Computed values

antifluorite Na2Se (Fm-3m) / PBEsol / average volume per atom: 26 Å3/atom; vs experiment: volume = 26.31 Å³/atom (diffraction)
LaAuO2 (R-3m) / PBEsol (remark: without LO-TO splitting) / ω_max(Γ): 639 cm-1